First-principles data

Q: What does r2SCAN meta-GGA give for α-gallium mononitride (+1% isotropic strain within the (10-10) plane) (remark: without LO-TO splitting)?
A: The highest optical phonon frequency at Γ is 681 cm⁻¹.
In the lab, unstrained GaN (P63mc) shows a highest zone-centre phonon of 692 cm⁻¹ (300 K, inelastic x-ray scattering).

Task: estimate the r2SCAN meta-GGA result for MnCuZn6 (#123) (-1% isotropic strain within the (001) plane) (remark: without LO-TO splitting).
Answer: highest optical phonon frequency at Γ 225 cm⁻¹